γ′-GaSe (space group R-3m), sheet, 2 layers
functional: HSE06+D3
calculated electronic band gap: 2.38 eV
experiment: GaSe (monolayer, P-6m2): band gap = 3.5 eV (monolayer, film, scanning tunnelling spectroscopy)

Ga5In3P7As (space group #25), Al dopant on a Ga site (Al_Ga) (site 4 of 5), 1 out of 10
functional: WC
remark: doubtful: it includes the strain energy of another functional's geometry
energy of substitution: -0.37 eV

Bi2SnAu3 (space group #69)
functional: HISS
cell volume per atom: 24.8 A^3/atom

enargite-type Cu3SbS4, P dopant on a S site (P_S) (site 2 of 3), 1 out of 16
functional: MS-PBEl
mean density of states in a window of roughly ±0.4 eV centred on E_F: 0.284 states/eV per atom